DFT results

formula, space group, system, functional, remark, result, measured
K2Te, Fm-3m, +3.6% shear strain between [001] and [110], GGA-PBE, -, lowest ω_opt(Γ) (< 0 if imaginary) 94.66 cm^-1; direction-averaged optical dielectric constant 3.480; directionally averaged long-wavelength refractive index 1.865, -
β-tridymite SiO₂, P6₃/mmc, uniaxial [0001] strain of -0.8%, GGA-PBEsol, -, lowest ω_opt(Γ) (< 0 if imaginary) -87.26 cm^-1, -
scheelite-type NaO4I, I41/a, at 6 GPa, GGA-PBE, -, lowest ω_opt(Γ) (< 0 if imaginary) 96.84 cm^-1; direction-averaged optical dielectric constant 3.573; directionally averaged long-wavelength refractive index 1.890, "NaO4I (I41/a) at ambient pressure: refractive index 1.743 (powder, at 589 nm, along c, grain immersion in white light)"
ordered W₀.₅Mo₀.₅, Cmme, -, MACE-MPA-0 (machine-learned potential), -, lowest ω_opt(Γ) (< 0 if imaginary) 102.4 cm^-1, -
antifluorite Rb₂S, Fm-3m, -1% isotropic strain within the (001) plane, GGA-PBEsol, -, lowest ω_opt(Γ) (< 0 if imaginary) 84.40 cm^-1, -
Ag3SbO3, R3c, -, MACE-MPA-0 (machine-learned potential), -, lowest ω_opt(Γ) (< 0 if imaginary) 37.16 cm^-1, -
GaSb, -, uniaxial [111] strain of +1.5%, LDA, -, lowest ω_opt(Γ) (< 0 if imaginary) 222.3 cm^-1, -
ordered Cs₀.₅Na₀.₅F, P4/mmm, -, GGA-PBEsol, -, lowest ω_opt(Γ) (< 0 if imaginary) -165.9 cm^-1, -
CaF2-type PtAl₂, -, "+2% (001) biaxial strain, out-of-plane dimension fixed", MACE-MPA-0 (machine-learned potential), -, lowest ω_opt(Γ) (< 0 if imaginary) 202.9 cm^-1, -
InAlPSb, Pmm2, -, LDA, -, lowest ω_opt(Γ) (< 0 if imaginary) 65.00 cm^-1, -
YHF, F-43m, same cell size and shape as ScHF, SevenNet-0 (machine-learned potential), -, lowest ω_opt(Γ) (< 0 if imaginary) -272.8 cm^-1, -
NaNCO, R3m, uniaxial [0001] strain of +0.8%, GGA-PBE, -, lowest ω_opt(Γ) (< 0 if imaginary) 109.9 cm^-1; direction-averaged optical dielectric constant 2.140; directionally averaged long-wavelength refractive index 1.463; birefringence Δn (ne − no) 0.256, "unstrained NaNCO (F5_1 type, R3m): refractive index 1.389 (at 589 nm, in the basal plane)"
ordered HgS₀.₅Se₀.₅, P-4m2, same cell size and shape as Cd₂SSe, PET-MAD-S 1.6 (machine-learned potential), -, lowest ω_opt(Γ) (< 0 if imaginary) 22.79 cm^-1, -
CdSnSeTe, P4/mmm, -, PET-MAD-S 1.6 (machine-learned potential), -, lowest ω_opt(Γ) (< 0 if imaginary) -67.06 cm^-1, -
TiGeO4, F-43m, at 4.5 GPa, BLYP, -, lowest ω_opt(Γ) (< 0 if imaginary) -142.7 cm^-1, -
Ti₂HfCN₂, I4/mmm, -, PET-OMat-S (machine-learned potential), -, lowest ω_opt(Γ) (< 0 if imaginary) 179.3 cm^-1, -
ordered Si₀.₅Ge₀.₅O₂, Cmmm, -2.25% isotropic strain within the (001) plane, GGA-PBEsol, -, lowest ω_opt(Γ) (< 0 if imaginary) 174.2 cm^-1; direction-averaged optical dielectric constant 3.838; directionally averaged long-wavelength refractive index 1.959, -
LiMgAuSn, F-43m, same cell size and shape as LiMgPdSn, GGA-PBEsol, -, lowest ω_opt(Γ) (< 0 if imaginary) 129.2 cm^-1, -
HfSTe, -, "sheet, -1% biaxial strain in its plane", GGA-PBE, -, lowest ω_opt(Γ) (< 0 if imaginary) 86.02 cm^-1, -
CuAl3, C2/m, "+2.4% uniaxial strain along [100], other dimensions held", MACE-MPA-0 (machine-learned potential), -, lowest ω_opt(Γ) (< 0 if imaginary) 61.69 cm^-1, -
SrCeO₃, P3m1, +1.6% isotropic strain within the (0001) plane, GGA-PBE, -, lowest ω_opt(Γ) (< 0 if imaginary) 105.1 cm^-1; direction-averaged optical dielectric constant 5.815; directionally averaged long-wavelength refractive index 2.411, -
Li₂S, Fm-3m, -, PBEsol+D3(BJ), -, lowest ω_opt(Γ) (< 0 if imaginary) 372.0 cm^-1, -
LuInAl₂O₆, Cm, -, MACE-MPA-0+D3(BJ) (machine-learned potential), -, lowest ω_opt(Γ) (< 0 if imaginary) 66.90 cm^-1, -
ZrWC, P3m1, -, PET-OMat-S (machine-learned potential), -, lowest ω_opt(Γ) (< 0 if imaginary) 139.7 cm^-1, -
CuAu-ordered Ga₀.₅In₀.₅Sb, -, -, r²SCAN, -, lowest ω_opt(Γ) (< 0 if imaginary) 42.62 cm^-1, -
ordered AlP₀.₄As₀.₆, R3m, -, PET-OMat-S (machine-learned potential), -, lowest ω_opt(Γ) (< 0 if imaginary) 54.77 cm^-1, -
NaScTe2, I4/mcm, -, MACE-MPA-0 (machine-learned potential), -, lowest ω_opt(Γ) (< 0 if imaginary) 28.25 cm^-1, -
InGa3As4, Amm2, "+4.5% biaxial strain in the (001) plane, other dimensions held", SevenNet-0 (machine-learned potential), -, lowest ω_opt(Γ) (< 0 if imaginary) 59.43 cm^-1, -
Mn₂InB₂, Cmmm, -, SevenNet-l3i5 (machine-learned potential), -, lowest ω_opt(Γ) (< 0 if imaginary) 85.28 cm^-1, -
ordered Sn₀.₂₅Si₀.₇₅, Fmm2, shear strain of +1.8% between the [100] and [001] directions, PET-MAD-S 1.6 (machine-learned potential), -, lowest ω_opt(Γ) (< 0 if imaginary) 111.8 cm^-1, -
RbK₂Mn₂F₇, I4/mmm, +1.5% isotropic strain within the (001) plane, r²SCAN, not the ground state, lowest ω_opt(Γ) (< 0 if imaginary) 59.58 cm^-1, -
MgSiO3, R3c, "-2.4% uniaxial strain along [1-100], other dimensions held", GGA-PBEsol, -, lowest ω_opt(Γ) (< 0 if imaginary) 277.4 cm^-1, -